Simulation summary

Compound  Space group  Method  Atomic volume [Å3/atom]  experimental value
Li2Fe3MoO6  #8  r²SCAN+U  9.7  -
Li2LuBiI6  #11  r²SCAN+D4  36.1  -
BaRu2Ge2  #70  r²SCAN  21.6  -
BeAlB2  R3m  r²SCAN  9.9  -
K2AuAlAs2  #51  r²SCAN  27.6  -
LaAuAs  #194  r²SCAN  24.1  -
NaGd3As2S2  #166  r²SCAN+rVV10  24.2  -
ScSbSe2S  #62  r²SCAN+rVV10  25.2  -
Ca2HfTiO6  #14  r²SCAN  11.9  -
Bi2CoFeO6  #8  r²SCAN+U  13.3  -
Mo(OH)3  #1  GGA-PBE  8.2  -
Rb2MnPdCl6  #123  r²SCAN+U+rVV10  24.7  -
Cu2Al2SeS3  #5  r²SCAN+rVV10  18.9  -
SrCaSiO4 (calcium strontium orthosilicate)  #62  r²SCAN  13.8  SrCaSiO4 (Pna21): volume = 13.21 Å³/atom (diffraction)
NaSnVO4  Imma  r²SCAN  12.5  -
CsNaS  #129  r²SCAN  30.5  volume = 30.43 Å³/atom (diffraction)